| Crystal | Symmetry | System | expt. | Method | Remark | Highest phonon wavenumber at q = 0 (without LO–TO splitting) [cm-1] |
|---|---|---|---|---|---|---|
| Fe2Al3 | P-3m1 | - | - | r²SCAN | not the ground state; without LO-TO splitting | 400 |
| In6NP2As3 | P3m1 | +2% biaxial strain in the (0001) plane | - | r²SCAN | without LO-TO splitting | 500 |
| K2RbScI6 | R3 | - | - | r²SCAN | without LO-TO splitting | 196 |
| AgNCO | P2_1/m | - | highest zone-centre phonon 2152 cm⁻¹ (powder, FT-IR absorption) | r2SCAN+D3(BJ) | without LO-TO splitting | 2280 |
| MgYNO | Pmc2_1 | - | - | HSE | without LO-TO splitting | 543 |
| NbRu5 | P-62m | - | - | PET-OMAD-S (machine-learned potential) | without LO-TO splitting | 228 |
| AlPS4 | I-4 | - | - | GGA-PBEsol | without LO-TO splitting | 541 |
| Ge2InSbSe5 | R3m | - | - | LDA | without LO-TO splitting | 223 |
| Ag2InGaTe4 | I-4 | at 2 GPa | - | PET-OMat-S (machine-learned potential) | without LO-TO splitting | 196 |
| SnB2TiO6 | R-3 | -1.6% biaxial strain in the (11-20) plane | - | r²SCAN | without LO-TO splitting | 1241 |
| HgCu3O2 | P2 | - | - | GGA-PBEsol | without LO-TO splitting | 678 |
| Hf2SnSe6 | P-3m1 | +1.5% biaxial strain in the (0001) plane, other dimensions held | - | r2SCAN+D3(BJ) | without LO-TO splitting | 258 |
| 211 MAX phase Ta2AlC | - | +1.2% biaxial strain in the (10-10) plane | - | PET-OMAD-S (machine-learned potential) | without LO-TO splitting | 673 |
| In3P2Sb | I-4m2 | - | In3P2Sb (alloy, F-43m): highest zone-centre phonon 295 cm⁻¹ (film, room-temperature Raman scattering) | PET-OMat-S (machine-learned potential) | without LO-TO splitting | 282 |
| YLu3Zr2P6 | Amm2 | -1.5% biaxial strain in the (010) plane | - | PET-OMAD-S (machine-learned potential) | without LO-TO splitting | 367 |
| CsCl-type RhIn | Pm-3m | +0.8% biaxial strain in the (110) plane | - | LDA | without LO-TO splitting | 189 |